Computed values

Ti5Al2C3 MAX phase, -1% uniaxial strain parallel to [0001]
functional: DFT (PBE)
average volume per atom: 13.2 Å3/atom

SnPbGe2 (P-4m2)
functional: MACE-MPA-0 (machine-learned potential)
average volume per atom: 30.3 Å3/atom

PbSnSe3 (R3m)
functional: LDA (VWN)
DOS near E_F (about ±0.2 eV): 0.294 states/eV per atom

YSc2InN4 (Pmm2)
functional: PET-OMAD-S (machine-learned potential)
average volume per atom: 12.3 Å3/atom

gamma-TiCu (P4/nmm)
functional: vdW-DF-cx
density of states at the Fermi energy: 0.610 states/eV per atom
average Fermi velocity: 3.962 10⁵ m/s
relative energy E_rel (reference: P-6m2 structure): -246.5 meV/atom

Ti2S3Te (P3m1)
functional: optB88-vdW
remark: doubtful: it includes the strain energy of another functional's geometry
formation energy: -1.21 eV per atom

Hf3SiO8 (P2/m), external pressure of 10 GPa
functional: vdW-DF-C09
effective mass of electrons: 0.62 m₀

Li3V6O16 (Pm)
functional: r2SCAN meta-GGA
magnetization M: 0.04 μB/atom

TiNb (I41/amd)
functional: DFT (PBEsol)
mass density: 6.918 g/cm³
average nearest-neighbor distance ⟨d_NN⟩: 2.800 angstrom
cell parameter a: 6.455 angstrom
cell parameter along the c axis: 6.488 angstrom

Cu2ZnHfSe4 (I-42m), external pressure of 4 GPa
functional: DFT (PBEsol)
effective mass of electrons: 0.54 m₀

defect pyrochlore CsW2O6, under biaxial strain of +3% in the (001) plane, other dimensions fixed
functional: DFT (PBEsol)
remark: doubtful: the average over energy may be far from the value at the Fermi level itself, and can even change the other way
DOS near E_F (about ±0.4 eV): 0.506 states/eV per atom

InAl2P3 (P3m1), external pressure of 8 GPa
functional: GLLB-SC
computed bandgap energy: 1.98 eV

CaSbO3 (Pm-3m)
functional: DFT (PBE)
average volume per atom: 14.7 Å3/atom

ordered Ge0.625Sn0.375 (Pmm2)
functional: TPSS
remark: doubtful
DOS near E_F (about ±0.2 eV): 0.041 states/eV per atom

rock-salt aluminium nitride
functional: DFT (PBE)
VRH Poisson's ratio: 0.168
polycrystalline longitudinal sound velocity: 11.62 km s⁻¹
v_t (polycrystal): 7.336 km s⁻¹
elastic Debye temperature θ_D: 1179 K
experimental value: AlN (P63mc): longitudinal speed of sound = 10.79 km/s (ceramic, average over several tests, plate impact tests); AlN (hexagonal, P63mc): Poisson's ratio = 0.25 (ceramic); AlN (wurtzite, P63mc): transverse speed of sound = 6333 m/s, or 6.333 km/s, Debye temperature = 1150 K

ordered Ge0.25Si0.75O2 (C2), (001) biaxial strain, ε = -2.4%
functional: r2SCAN meta-GGA
computed direct gap E_g,dir: 5.601 eV

ordered Ga0.8In0.2As0.4Sb0.6 (R3m)
functional: DFT (PBE)
mass density: 5.243 g/cm³
average nearest-neighbor distance ⟨d_NN⟩: 2.614 angstrom
cell parameter a: 4.328 angstrom
cell parameter along the c axis: 53.23 angstrom
mean In-site bond distance (CN = 4): 2.745 angstrom

Sn3S4Se2 (P3m1), +1.2% biaxial strain in the (0001) plane
functional: PBE+D3(BJ)
strain energy per atom: 2.568 meV/atom
half-trace of the in-plane stress tensor (compression negative): 1.541 GPa

hafnium(IV) chloride (P2/c)
functional: DFT-LDA
average volume per atom: 24.7 Å3/atom
experimental value: volume = 27.35 Å³/atom (diffraction)

NaSbOSe (R3m)
functional: WC
effective mass of electrons: 0.30 m₀

SrPbTi2O6 (Pmm2), (010) biaxial strain, ε = -0.75%
functional: DFT (PBEsol)
average volume per atom: 12.0 Å3/atom

SrPb3S2Se2 (R-3m)
functional: PET-OMAD-S (machine-learned potential)
bulk elastic modulus: 49 GPa

ThGa (Cmcm)
functional: DFT-LDA
average volume per atom: 24.2 Å3/atom
experimental value: ThGa (Pnma): volume = 25.58 Å³/atom (diffraction)

AlCu (R-3m)
functional: DFT (PBEsol)
formation energy: -0.12 eV per atom
experimental value: AlCu (C2/m): formation enthalpy = -9.8 kcal/mol (298 K)

AuCuSn2 (P-3m1), +3% uniaxial strain parallel to [0001]
functional: DFT (PBEsol)
cell parameter a: 4.190 angstrom
cell parameter along the c axis: 5.407 angstrom
mass density: 10.06 g/cm³
average nearest-neighbor distance ⟨d_NN⟩: 2.708 angstrom
minimum first-shell coordination distance d_min of Sn: 2.713 angstrom
largest Sn–ligand distance in the first coordination shell: 2.834 angstrom
experimental value: unstrained AuCuSn2 (P-3m1): a = 4.26, c = 5.269 Å (single crystal, X-ray diffraction)

ordered TiSnS3.5Se0.5, 2D form, uniaxially strained by +3.2% along a shortest lattice vector
functional: DFT (PBEsol)
work function φ: 6.11 eV

MgMn3Se4 (P-4m2)
functional: DFT-LDA
average volume per atom: 23.3 Å3/atom

ordered Na0.5Li0.5Ge (Imm2)
functional: DFT (PBEsol)
DOS near E_F (about ±0.2 eV): 0.151 states/eV per atom
average Fermi velocity: 4.322 10⁵ m/s

HfSn3Se8 (I-42m), (001) biaxial strain, ε = +1.5%
functional: PET-OMAD-S (machine-learned potential)
average volume per atom: 25.1 Å3/atom

In2GaSc2Sb5 (Imm2)
functional: DFT (PBE)
average volume per atom: 35.2 Å3/atom

Ge2SiC (P-4m2), (001) biaxial strain, ε = -2%
functional: DFT (PBE)
DOS near E_F (about ±0.2 eV): 0.079 states/eV per atom
strain energy per atom: 8.754 meV/atom
half-trace of the in-plane stress tensor (compression negative): -4.180 GPa

strontium titanium trioxide (I4/mcm), lattice fixed to that of SrZrO3
functional: r2SCAN meta-GGA
remark: doubtful
orientationally averaged effective hole mass (harmonic average): 1.348 m₀